DFT results

Within PBE+D3(BJ), As2Si3O9 [P63/m, hexagonal] is found to have an atomic volume of 13 A^3/atom.
ZrTiSe4 [P-4m2, tetragonal] (pressure: 1 GPa) was studied in PBE+D3(BJ), where its atomic volume equals 22 A^3/atom. In experiments on ZrTiSe4 (P2/m) at ambient pressure, the volume is 23.13 Å³/atom (diffraction).
Within GFN1-xTB (tight binding), hcp elemental silver is found to have an atomic volume of 19 A^3/atom. When Ag (P63/mmc) is measured, the volume is 17.81 Å³/atom (diffraction).
Within DFT-PBEsol, LiCaGa [P-6m2, hexagonal] is found to have an atomic volume of 22 A^3/atom.
cubic perovskite barium titanium oxide ((001)-plane biaxial strain: -1.5%) was studied in DFT-PBE, where its atomic volume equals 13 A^3/atom. In the lab, unstrained BaTiO3 (Pm-3m) shows a volume of 12.86 Å³/atom (diffraction).
Within PET-OMAD-S (machine-learned potential), iridium dioxide (IrO2) [P42/mnm, tetragonal] ([001] axis strained uniaxially by -2%) is found to have an atomic volume of 10 A^3/atom. In the lab, unstrained IrO2 (P42/mnm) shows a volume of 10.68 Å³/atom (diffraction).
Within PET-OMat-S (machine-learned potential), Cs2InBiBrCl5 [I4mm, tetragonal] ([001] axis strained uniaxially by -2.25%) is found to have an atomic volume of 39 A^3/atom.
CuInAsCl [R3m] was studied in PBE+D3(BJ), where its atomic volume equals 20 A^3/atom.
NbMoS4 [P-6m2, hexagonal] was studied in PBE+D3(BJ), where its atomic volume equals 18 A^3/atom.
Within CHGNet 0.3.0 (machine-learned potential), manganese aluminium boride MAB phase [Cmmm, orthorhombic] ([100] axis strained uniaxially by -1.2%) is found to have an atomic volume of 9 A^3/atom. In experiments on unstrained Mn2AlB2 (Cmmm), the volume is 9.35 Å³/atom (diffraction).
Within DFT (LDA), SnS [P63/mmc] is found to have an atomic volume of 23 A^3/atom. Measurements on SnS (Pnma) find a volume of 24.19 Å³/atom (diffraction).
Within DFT-PBE, ScV6Sn6 [P6/mmm] is found to have an atomic volume of 18 A^3/atom.
tantalum tetratelluride (TaTe4) [P4/mcc, tetragonal] was studied in DFT-PBE, where its atomic volume equals 31 A^3/atom. Measurements on TaTe4 (P4cc) find a volume of 28.89 Å³/atom (diffraction).
MnVP2 [P-3m1, trigonal] was studied in PET-OMat-S (machine-learned potential), where its atomic volume equals 13 A^3/atom.
Within PET-OMat-S (machine-learned potential), HfTa3NbC5 [Imm2, orthorhombic] ((001)-plane biaxial strain: +0.75%) is found to have an atomic volume of 12 A^3/atom.
BaMnO2 [R-3m, rhombohedral] was studied in DFT-PBE, where its atomic volume equals 16 A^3/atom.
Within GFN1-xTB (tight binding), Ga2AlP3 [I-4m2] (-2.4% biaxial strain in the (001) plane) is found to have an atomic volume of 22 A^3/atom.
Within rigid-ion Morse (force field), Mg3Co5O8 [Pm, monoclinic] (remark: not the ground state) is found to have an atomic volume of 12 A^3/atom.
Within DFT-PBEsol, Ta3Al [Pm-3n, cubic] is found to have an atomic volume of 17 A^3/atom.
Within DFT-PBEsol, WCoPtNi [Pmmm] is found to have an atomic volume of 13 A^3/atom.
Within PET-MAD-S 1.6 (machine-learned potential), Zn2SnGeO6 [R3, rhombohedral] (pressure: 12 GPa) is found to have an atomic volume of 10 A^3/atom.
Within DFT-PBEsol, CdZnSSe [R3m, rhombohedral] ((0001)-plane biaxial strain: -1%) is found to have an atomic volume of 23 A^3/atom.
Within GFN1-xTB (tight binding), R8 elemental silicon [R-3, rhombohedral] is found to have an atomic volume of 20 A^3/atom. In the lab, Si (Fd-3m) shows a volume of 20.02 Å³/atom (diffraction).
Be3Zn3SSe5 [P3m1] was studied in RPBE, where its atomic volume equals 20 A^3/atom.